Simulation summary

## CdInO4Sc [R3m], (0001) biaxial strain, ε = +2.4%
SevenNet-l3i5+D3(BJ) (machine-learned potential) results
cell volume per atom: 14.3 A^3/atom

## sodium disulfide (NaS) [Pm-3m]
GGA-PBE results
cell volume per atom: 19.7 A^3/atom
experimental value: NaS (R-3m): volume 26.23 Å³/atom (diffraction)

## PZT 50/50 (Pb2ZrTiO6) [P4/mmm], 6 GPa
SevenNet-l3i5 (machine-learned potential) results
cell volume per atom: 13.3 A^3/atom

## LuAgOSe [I41md]
GGA-PBEsol results
cell volume per atom: 17.9 A^3/atom